Compound, Symmetry, System, measured, Theory, Result
ZnSeO4·H2O, C2/c, -, -, r2SCAN+rVV10, volume 10.5 A^3/atom
Mg₂Cu₂SbP, "Pmc2₁, no. 26", -, -, HSE06, computed bandgap energy 0.00 eV
VTcBr₂Cl₄, "Cm, no. 8", -, -, r2SCAN+U+rVV10, magnetic moment 0.00 μB per atom
Lu₂Mn₆O₉, "Cmcm, no. 63", -, -, r2SCAN+U, volume 11.7 A^3/atom
Hf₄SnI₄, "Ibam, no. 72", -, -, r2SCAN+rVV10, ΔHf -0.37 eV atom⁻¹
Nb₂Ir₂BeGa₂, "P4̄m2, no. 115", -, -, PBE, computed bandgap energy 0.35 eV
MnNi₃, "P6₃/mmc, no. 194", -, MnNi3 (Pm-3m): volume = 11.60 Å³/atom (diffraction), r2SCAN, volume 11.3 A^3/atom
Th₃Pt₃Bi₄, "I4̄3d, no. 220", -, -, r2SCAN+rVV10, computed bandgap energy 0.79 eV
LaCo2, P6/mmm, -, -, PBE, volume 19.2 A^3/atom
Li₅CrI₈, "Cmmm, no. 65", -, -, r2SCAN+rVV10, ΔHf -1.15 eV atom⁻¹
LuAcWO₆, "P6₃22, no. 182", -, -, HSE06, computed bandgap energy 4.66 eV
(011̄1)-oriented Ni₂ZnAl₂ surface, "P3̄m1, no. 164", spin polarization neglected, -, r2SCAN, workfunction 4.46 eV